First-principles data

crystal & symmetry & system & functional & remark & calculated band-gap energy [eV] & observed \\
\hline
CuPt$_{2}$Sc$_{4}$Zn & - & slab cut parallel to the (11$\bar{2}$0) plane, ~9 Å slab cut parallel to {110} of the cubic parent structure, with Au occupying the outermost Cu sites & HSE12s & - & 0.00 & - \\
Ni$_{2}$Sc$_{2}$Zr$_{3}$ & C2/m & (110) surface plane, 9.3 Å slab & HSE & - & 0.00 & - \\
LaNbO4 & Cmc21 & - & mBJ & - & 3.74 & LaNbO4 (monoclinic fergusonite, C2/c): band gap = 4.35 eV (powder, UV-vis diffuse reflectance) \\
BCrW & Pnma & (001) surface plane, 10.6 Å slab & HSE & - & 0.00 & - \\
AuPtTi & I4mm & (110) surface plane, 9.4 Å slab & HISS+SOC & - & 0.00 & - \\
Co$_{2}$Fe & C2/m & (001) surface plane, 11.9 Å slab & HISS & - & 0.00 & - \\
ordered CdSiAs$_{1.5}$P$_{0.5}$ & C2 & - & GGA-PBEsol & - & 0.91 & - \\
In$_{3}$Mg$_{4}$Pt$_{4}$Zn & P$\bar{4}$3m & - & HISS & - & 0.00 & - \\
CoNi$_{4}$Pd$_{3}$ & I4/mmm & - & HSE & - & 0.00 & - \\
Bi$_{2}$In$_{3}$La & C2/c & (001) surface plane, 4.6 Å slab & HSE & - & 0.26 & - \\
Cd$_{2}$Te$_{3}$Zn & C2 & (100) surface plane, 13.5 Å slab & HSE & - & 2.11 & - \\
ordered NaTaSe$_{0.5}$S$_{1.5}$ & P3m1 & (11$\bar{2}$0) surface plane, 5.1 Å slab & HISS & doubtful: the run may have ended in a false, metastable or unconverged electronic or spin state & 0.31 & - \\
Pt$_{5}$W & Cmmm & (010) surface plane, 11.7 Å slab & r²SCAN & - & 0.00 & - \\
velikite (Cu$_{2}$HgS$_{4}$Sn) & - & - & LDA & - & 0.00 & optical gap = 0.9 eV (at an unstated temperature) \\
NbW2Cu2Al4 & C2/m & - & r²SCAN & - & 0.00 & - \\
Ga$_{4}$Mn$_{3}$ & R$\bar{3}$m & (0001) surface plane, 6.5 Å slab & HSE & - & 0.00 & - \\
HS$_{2}$Ta & R3m & 2D slab, 4 monolayers & HSE06+D3 & - & 2.85 & - \\
HfOTi$_{2}$ & Cmmm & (100) surface plane, 4.6 Å slab & HSEsol+SOC & - & 0.00 & - \\
ordered In$_{0.4}$Al$_{0.6}$Sb & I$\bar{4}$m2 & (100) surface plane, 8.9 Å slab & MGGAC & - & 1.30 & - \\
MgAlGaO4 & Imma & - & SCAN & - & 4.76 & - \\
ordered Mg$_{0.4}$Cd$_{0.6}$S & R$\bar{3}$m & (11$\bar{2}$0) surface plane, 7.5 Å slab & HSE & - & 1.66 & - \\
In$_{2}$Ni$_{3}$ & P6$_{3}$/mmc & - & HSE & - & 0.00 & - \\
CoMoRu$_{2}$ & P$\bar{6}$m2 & (11$\bar{2}$0) surface plane, 5.4 Å slab & WC & - & 0.00 & - \\
Sn2Si7C & R3m & (11-20) surface, 7.7 Å film & HSE & - & 0.00 & - \\